[LDA] K2SnGeSb2 in P3m1, trigonal, (1,1) superlattice: ΔEf = -0.30 eV per atom
[PBE] Al2VSbO8 in P3m1, trigonal, (1,1) superlattice: mass per unit volume = 2.155 g/cm^3, mean NN distance = 1.737 Å, a-axis length = 5.786 Å, c = 9.424 Å, mean interatomic distance between vanadium and its 4 nearest neighbouring atoms = 1.722 Å, mean interatomic distance between antimony and its 4 nearest neighbouring atoms = 1.853 Å
[SevenNet-0 (machine-learned potential)] ordered PbGe0.5Si0.5 in P-4m2, tetragonal: single-crystal elastic constant C44 = 8.71 GPa, highest Gamma-point phonon wavenumber of the calculated cell = 244.1 cm⁻¹
[vdW-DF-cx] VWSi2C4 in P3m1, trigonal, (2,2) superlattice: electronic density of states near the Fermi level (within about 0.4 eV) = 0.486 states/eV per atom
[PBEsol] ordered ZnSe0.5S0.5 in P3m1, trigonal, (2,2) superlattice: electron effective mass = 0.13 m_0
[PBEsol] ScGe2SbS5, two-dimensional crystal (remark: doubtful): ionisation energy = 6.39 eV
[PBEsol] CuAu-ordered In0.5Ga0.5P in P-4m2, tetragonal: volume = 22.6 Å^3/atom
[r2SCAN] CoNiSi2Ge2 in R3m, rhombohedral, (2,2) superlattice: ΔEf = -0.22 eV per atom
[PBEsol] GeC, two-dimensional crystal: ionisation energy = 4.52 eV
[PBEsol] HfZrSn2O8 in P-1, triclinic, (1,1) superlattice: volume = 12.4 Å^3/atom
[PBE] CoNiCu2 in P2/m, monoclinic, (1,1) superlattice: mass per unit volume = 8.880 g/cm^3, mean NN distance = 2.463 Å, a-axis length = 4.391 Å, b lattice parameter = 2.502 Å, c = 8.333 Å, β angle of the conventional unit cell = 90.22 °
[rev-vdW-DF2] SnGe3TeSe2S in Pm, monoclinic, (3,3) superlattice: mean interatomic distance between sulfur and its 3 nearest neighbouring atoms = 2.570 Å, mean interatomic distance between tellurium and its 3 nearest neighbouring atoms = 2.808 Å
[rSCAN] AgPt in P3m1, trigonal, (4,4) superlattice: electronic density of states near the Fermi level (within about 0.4 eV) = 0.790 states/eV per atom
[PBEsol] ideal β-cristobalite GeO2: volume = 20.8 Å^3/atom [measured: GeO2 (P42/mnm): volume = 9.20 Å³/atom (diffraction)]
[EAM (force field)] Fe2Pt3PdNi2 in Pmm2: volume = 12.8 Å^3/atom
[PBEsol] Na2Mg2SbAs in Pccm, orthorhombic, (2,2) superlattice: volume = 24.9 Å^3/atom
[TPSS] TiSi2C3 in P6_3mc, hexagonal: electron effective mass = 0.94 m_0
[PBEsol] YAl2N3 in P-3m1, trigonal: mass per unit volume = 4.980 g/cm^3, mean NN distance = 2.138 Å, a-axis length = 3.081 Å, c = 7.497 Å, mean interatomic distance between aluminum and its 6 nearest neighbouring atoms = 2.110 Å
[LDA] BiSbTe3, sheet, two layers, turned 180°, Te over Te: calculated VBM–CBM gap = 0.56 eV
[PET-OMat-S (machine-learned potential)] Co2NiPtGe2Si2 in Pmm2, orthorhombic, (1,1) superlattice (remark: doubtful): bulk modulus = 168 GPa
[HSE06@PBE] GeCAs2O in Cc, monoclinic: calculated VBM–CBM gap = 1.19 eV
[PBE+D3(BJ)] PtSSe, two-dimensional crystal, bilayer, 180° twist, Se on top of Se (remark: doubtful): ionisation energy = 5.86 eV
[PBE] ZrN in P6_3/mmc, hexagonal: volume = 12.1 Å^3/atom [measured: ZrN (Fm-3m): volume = 11.99 Å³/atom (diffraction)]
[SevenNet-0+D3(BJ) (machine-learned potential)] ordered Al0.5Ga0.5As in P3m1, trigonal, (1,1) superlattice: volume = 22.9 Å^3/atom